{"compound": "W₁₁TeO₃₆", "space_group": "No. 99", "method": "HSE06 hybrid DFT", "V/N [Å^3/atom]": 13.7}
{"compound": "Pa3AsN4", "space_group": "R-3m", "method": "r2SCAN meta-GGA", "V/N [Å^3/atom]": 16.3}
{"compound": "TaO(PO4)", "space_group": "Pnma", "experiment": "TaO(PO4) (P21/c): volume = 14.08 Å³/atom (diffraction)", "method": "r2SCAN meta-GGA", "V/N [Å^3/atom]": 14.6}
{"compound": "Os₂BaSi₂", "space_group": "No. 139", "method": "r2SCAN meta-GGA", "V/N [Å^3/atom]": 20.5}
{"compound": "Zn₁₅Ge", "space_group": "No. 187", "method": "r²SCAN+rVV10", "V/N [Å^3/atom]": 14.6}
{"compound": "Li2VO3(OH)", "space_group": "P21", "method": "r²SCAN+rVV10", "V/N [Å^3/atom]": 10.1}
{"compound": "CdOHCl", "space_group": "No. 160", "experiment": "CdOHCl (P63mc): volume = 14.87 Å³/atom (diffraction)", "method": "r²SCAN+rVV10", "V/N [Å^3/atom]": 14.8}
{"compound": "RuNb38O39", "space_group": "Pmmm", "method": "r2SCAN meta-GGA", "V/N [Å^3/atom]": 12.5}